Computed values

compound, symmetry, system, expt., theory, result
tetragonal WSi2(001), #139, t_film = 11.7 Å, WSi2 (I4/mmm): work function = 4.7 eV (approximate mid-value of reported values), rev-vdW-DF2, work function φ 4.64 eV
body-centered cubic Mo(110), -, t_film = 6.7 Å, work function = 4.95 eV ((110) face), DFT (PBEsol), work function φ 4.78 eV
orthorhombic Ba3Zr2SnO9, #65, -, -, DFT (PBE), Voigt–Reuss–Hill shear modulus 89.78 GPa; E_Hill 223.3 GPa; Poisson's ratio (Hill) 0.243; longitudinal sound speed in the polycrystalline material 6.451 km s⁻¹; S-wave velocity of the polycrystalline material 3.756 km s⁻¹; elastic-constant Debye temperature TD 504.0 K
HfSSe, -, "neutral Se vacancy in a sheet, 36-atom cell", -, DFT (PBE), vertical height h between the lowest and highest atoms 3.488 Å; mean outward displacement of first-shell atoms from the defect site 0.407 Å; largest atomic shift in the host crystal 0.408 Å